Calculated properties

Crystal; Space group; Case; Theory; Remark; Result; measured
Zn3HgSe2Te2; R3m; -; MACE-MPA-0 (machine-learned potential); -; ΔHf -0.5 eV per atom; -
CaZr2SeO8; Cmmm; -; DFT (PBEsol); -; ΔHf -2.4 eV per atom; -
LaIr2; Fd-3m; -; r2SCAN meta-GGA; -; "crystal density 15.22 g/cm^3; average distance from each atom to its closest neighbor 2.880 angstrom; lattice parameter a 7.702 angstrom; mean distance between the iridium site and the 6 closest atoms 2.723 angstrom"; a = 7.694 Å (single crystal, single-crystal X-ray diffraction)
InSnSb; P3m1; -0.75% uniaxial strain along [0001]; SevenNet-0 (machine-learned potential); -; mean atomic volume 30 Å³ per atom; -
Zn2CdHgS3Se; Pm; -2.4% biaxial strain in the (001) plane; HSE06 hybrid DFT; -; lowest optical phonon frequency at Γ (imaginary shown as negative) 27.74 cm⁻¹; -
Ge4S2SeTe; Cm; -; r2SCAN meta-GGA; doubtful: it relaxed to a cell whose proportions differ from the given one's by over 8%; bulk modulus B0 27 GPa; -
Mo2Ti; Cmcm; -; PET-OMAD-S (machine-learned potential); -; "G_VRH 55.62 GPa; polycrystalline Young's modulus (Hill) 152.0 GPa; polycrystalline Poisson's ratio ν (Hill average) 0.367; vL (polycrystal) 5.523 km/s; polycrystalline shear wave velocity 2.535 km/s; ΘD (elastic) 342.3 K"; -
chalcopyrite SnCdAs2; I-42d; -1.5% biaxial strain in the (100) plane, other dimensions held; PET-OMat-S (machine-learned potential); without LO-TO splitting; highest-frequency Γ mode without LO–TO splitting 220 cm⁻¹; -
Mg2SiO4; P-3m1; -; SOGGA; -; ΔHf -2.8 eV per atom; Mg2SiO4 (forsterite, Pnma): formation enthalpy -2176.9 kJ/mol, or -3.2232 eV/atom (298 K)
Pt5Se6Te4; P3m1; +0.75% uniaxial strain along [11-20]; r2SCAN+D3(BJ); -; mean atomic volume 22 Å³ per atom; -
ZnPdAuMg; F-43m; -; DFT (PBEsol); -; ΔHf -0.5 eV per atom; -
CuPt2Mo4Nb; P-4m2; -; MACE-MPA-0 (machine-learned potential); -; lowest optical phonon frequency at Γ (imaginary shown as negative) 48.39 cm⁻¹; -
TiSrSi2O7; Cmcm; -0.75% uniaxial strain along [001]; evGW0@r2SCAN; -; calculated energy gap 7.6 eV; -
Nb2KCsO6; R3m; -; HSE06 hybrid DFT; -; calculated energy gap 4.2 eV; -
AuNi4; C2/m; -; HSE06 hybrid DFT; doubtful: the cell isn't fully relaxed; magnetic moment 0.7 μB per atom; -
In3AlN3As; Cm; -; DFT (PBEsol); -; mean atomic volume 17 Å³ per atom; -
YAgSSe; Cmm2; -; HSE06 hybrid DFT; -; lowest optical phonon frequency at Γ (imaginary shown as negative) 36.06 cm⁻¹; -
ZrTe2; P63mc; on the lattice of TiTe2; rVV10; -; lowest optical phonon frequency at Γ (imaginary shown as negative) 27.68 cm⁻¹; -
IrMo2Si3; P4/mmm; +3% biaxial strain in the (110) plane; HSE06 hybrid DFT; -; mean atomic volume 14 Å³ per atom; -
MnAl; P4/mmm; at 15 GPa; PBEsol+SOC; -; "highest spin magnetic moment among all atomic sites 1.742 μB; maximum absolute m_orb over all atomic sites 0.036 μB"; MnAl (τ, P4/mmm) at ambient pressure: ordered moment 1.94 μB (for Mn)
NiAs-type CoS; P63/mmc; -; r2SCAN meta-GGA; -; "DOS within ~0.4 eV of EF 0.602 states/eV per atom; highest Γ-point phonon frequency of the simulation cell 396.1 cm⁻¹"; -
Zn2HgMgSe4; I-42m; -; HSE06 hybrid DFT; -; mean atomic volume 25 Å³ per atom; -
Ir9FeCr2; P-3m1; -; MACE-MPA-0 (machine-learned potential); -; mean atomic volume 14 Å³ per atom; -
Os2Ca2Ge2C; C2/m; -; DFT (PBEsol); -; mean atomic volume 18 Å³ per atom; -
A15 RhNb3; -; -1% uniaxial strain along [110]; r2SCAN meta-GGA; -; "crystal density 9.322 g/cm^3; average distance from each atom to its closest neighbor 2.641 angstrom; minimum first-shell distance around Nb 2.568 angstrom; maximum first-shell Nb–neighbour separation r_max 3.163 angstrom; strain averaged over the two transverse directions 0.336 %"; -
FeLuNO; P4/mmm; -; HSE06 hybrid DFT; -; ΔHf -1.7 eV per atom; -
CoGe2; Fm-3m; -; r2SCAN meta-GGA; -; "DOS within ~0.4 eV of EF 0.503 states/eV per atom; highest Γ-point phonon frequency of the simulation cell 244.1 cm⁻¹"; -
LaTi2Ge4; I4/mmm; -; r2SCAN meta-GGA; -; DOS within ~0.2 eV of EF 0.408 states/eV per atom; -
SnAg2Te3; Imm2; -; DFT (PBEsol); -; calculated energy gap 0.0 eV; SnAg2Te3 (phase not stated): band gap 0.08 eV (electrical)
SnAuPd; F-43m; -; DFT-LDA; -; mean atomic volume 20 Å³ per atom; -
PbSrLi2Sb2; P-3m1; -; SevenNet-l3i5 (machine-learned potential); -; lowest optical phonon frequency at Γ (imaginary shown as negative) 26.29 cm⁻¹; -
CuIrSr2C; P4/mmm; -; DFT (PBEsol); -; "stiffness matrix element C33 379.3 GPa; stiffness matrix element C44 15.76 GPa; isotropically averaged Drude plasma energy 4.242 eV; ħω_p,ab 2.209 eV; bare c-axis plasma frequency ωp,c 6.651 eV; ⟨ρλ⟩ (orientational average) 18.65 10⁻¹⁶ Ω m²"; -